DFT results

In experiments on IrS2 (Pnma), the optical gap is 0.9 eV (300 K, direct). At the HISS level, orthorhombic IrS2 in Pnma (structure from r2SCAN relaxation) shows a calculated smallest valence-to-conduction band separation at the same k-point of 1.37 eV. At the G0W0 from r²SCAN level, orthorhombic InKO6Te2 in Pnma (structure from r2SCAN relaxation) shows a calculated smallest valence-to-conduction band separation at the same k-point of 5.04 eV. In the lab, AlCuS2 (I-42d) shows a band gap of 3.4 eV. According to LAK, chalcopyrite AlCuS2 (structure from r2SCAN relaxation) has a calculated smallest valence-to-conduction band separation at the same k-point of 2.55 eV. According to PBE0, monoclinic Ag2I4MoO14 in C2/c has a calculated smallest valence-to-conduction band separation at the same k-point of 4.45 eV. In the lab, As2CdSn (I-42d) shows a band gap of 0.26 eV (chalcopyrite, 0 K). According to QSGW with the vertex, chalcopyrite As2CdSn in I-42d (using the HSE06-relaxed structure) has a calculated smallest valence-to-conduction band separation at the same k-point of 0.26 eV. In experiments on Cs2Ge3MgSe8 (P212121), the band gap is 2.04 eV (orthorhombic). At the r²SCANh level, orthorhombic Cs2Ge3MgSe8 in P212121 (using the r2SCAN-rVV10 relaxed structure) shows a calculated smallest valence-to-conduction band separation at the same k-point of 2.49 eV. Experimentally, Mg2Ge (Fm-3m) has a smallest direct gap of 1.64 eV. According to revTPSS, antifluorite Mg2Ge in Fm-3m has a calculated smallest valence-to-conduction band separation at the same k-point of 1.19 eV. In the lab, AgInTe2 (I-42d) shows a smallest direct gap of 1.12 eV (300 K, absorption). At the r²SCAN+rVV10 level, chalcopyrite AgInTe2 shows a calculated smallest valence-to-conduction band separation at the same k-point of 0.56 eV. At the HSE06, corrected for spin-orbit coupling level, pyrite-type OsS2 in Pa-3 shows a calculated smallest valence-to-conduction band separation at the same k-point of 1.11 eV. In the lab, ZrO2 (tetragonal, P42/nmc) shows a smallest direct gap of 5.87 eV (film, nanostructure, 5 nm layers in Al2O3 nanolaminate, Al2O3 absorption subtracted, optical transmission and reflection). At the revPBE+D3 level, ZrO2 in P42/nmc shows a calculated smallest valence-to-conduction band separation at the same k-point of 4.19 eV. Measurements on PtSbY (F-43m) find a band gap of 0.16 eV (high-temperature resistivity). At the GLLB-SC level, cubic PtSbY in F-43m (structure from r2SCAN relaxation) shows a calculated smallest valence-to-conduction band separation at the same k-point of 0.10 eV. According to PBE0, cubic AgBiCl6Cs2 has a calculated smallest valence-to-conduction band separation at the same k-point of 4.60 eV. According to r²SCAN+D4, monoclinic Mo4O15Y2 in P21/c has a calculated smallest valence-to-conduction band separation at the same k-point of 3.82 eV. Measurements on ZrSnS3 (Pnma) find a band gap of 1.16 eV (powder, optical measurement). At the r²SCANh level, ZrSnS3 in Pnma shows a calculated smallest valence-to-conduction band separation at the same k-point of 1.76 eV. According to PBE+D3, CsPbI2Br in Pnma has a calculated smallest valence-to-conduction band separation at the same k-point of 1.85 eV. In the lab, In2O4Sr (Pnma) shows a band gap of 3.67 eV (orthorhombic, powder, diffuse reflectance). At the LC-ωPBE level, orthorhombic In2O4Sr in Pnma (structure from r2SCAN relaxation) shows a calculated smallest valence-to-conduction band separation at the same k-point of 8.86 eV. At the RPBE level, γ-Ge3N4 in Fd-3m shows a calculated smallest valence-to-conduction band separation at the same k-point of 1.66 eV. When AgAlS2 (I-42d) is measured, the band gap is 3.13 eV (single crystal, room-temperature gap). At the DD-r²SCANH with spin-orbit coupling level, chalcopyrite AgAlS2 in I-42d (structure from r2SCAN relaxation) shows a calculated smallest valence-to-conduction band separation at the same k-point of 3.78 eV. According to r²SCANh, russellite Bi2O6W has a calculated smallest valence-to-conduction band separation at the same k-point of 3.32 eV. Experimentally, O6SrTa2 (Pnma) has a band gap of 4.4 eV (orthorhombic). According to rVV10, α-O6SrTa2 has a calculated smallest valence-to-conduction band separation at the same k-point of 3.32 eV. At the HISS level, orthorhombic Ga2S4Sr in Fddd (structure from r2SCAN relaxation) shows a calculated smallest valence-to-conduction band separation at the same k-point of 4.45 eV. At the PBEsol level, orthorhombic AgCs2S4V in Fddd shows a calculated smallest valence-to-conduction band separation at the same k-point of 1.57 eV. According to PBE0, AuI in P42/ncm has a calculated smallest valence-to-conduction band separation at the same k-point of 4.16 eV. In the lab, AgInO2 (R-3m) shows a smallest direct gap of 3.0 eV (3-layer polytype, powder, diffuse reflectance). According to HLE17, delafossite AgInO2 (structure from r2SCAN relaxation) has a calculated smallest valence-to-conduction band separation at the same k-point of 1.82 eV. At the LAK level, orthorhombic Cd2O4Sn (structure from r2SCAN relaxation) shows a calculated smallest valence-to-conduction band separation at the same k-point of 1.41 eV. As measured, CuNb3O8 (P21/c) has a smallest direct gap of 1.45 eV (powder, optical absorption edge). At the r²SCANh level, CuNb3O8 in P21/c (on the r2SCAN structure) shows a calculated smallest valence-to-conduction band separation at the same k-point of 1.55 eV. When Mo3O8Zn2 (P63mc) is measured, the smallest direct gap is 1.9 eV (single crystal, photoelectrochemical photocurrent spectrum). At the rVV10 level, hexagonal Mo3O8Zn2 in P63mc shows a calculated smallest valence-to-conduction band separation at the same k-point of 1.62 eV. According to LC-ωPBE, hexagonal H9K2Re in P-62m (structure from r2SCAN relaxation) has a calculated smallest valence-to-conduction band separation at the same k-point of 11.91 eV. At the DD-r²SCANH with spin-orbit coupling level, gamma-CsPbI3 in Pnma (on the r2SCAN+rVV10 structure) shows a calculated smallest valence-to-conduction band separation at the same k-point of 1.77 eV. According to HSEsol, cubic AlNbO6Sr2 in Fm-3m has a calculated smallest valence-to-conduction band separation at the same k-point of 4.61 eV. At the r²SCANh level, CdI2-type FeI2 shows a calculated smallest valence-to-conduction band separation at the same k-point of 2.33 eV. According to RPBE, Na3AlF6 in P21/c has a calculated smallest valence-to-conduction band separation at the same k-point of 6.66 eV.